Simulation summary

According to r2SCAN+rVV10, MgHfSe3 (#148) has a bulk modulus of 68 GPa.
At the DFT-r2SCAN level, ordered In0.5Ga0.5Te (#61) shows a bulk modulus of 16 GPa.
According to DFT-r2SCAN, Co4Ge3As (#6) has a bulk modulus of 156 GPa.
According to DFT-r2SCAN, HfTi2AlN (#63) has a bulk modulus of 155 GPa.
At the DFT-r2SCAN level, kagome iron germanide shows a bulk modulus of 116 GPa. In the lab, it shows a bulk modulus of 135 GPa (hexagonal kagome parent cell, single crystal, high-pressure single-crystal XRD).
According to DFT-r2SCAN, lithium cyanamide (#139) has a bulk modulus of 53 GPa.
At the DFT-PBEsol level, Lu2O2Te (Pmmn) shows a bulk modulus of 91 GPa.
According to DFT-r2SCAN, TiCuGe (#62) has a bulk modulus of 148 GPa.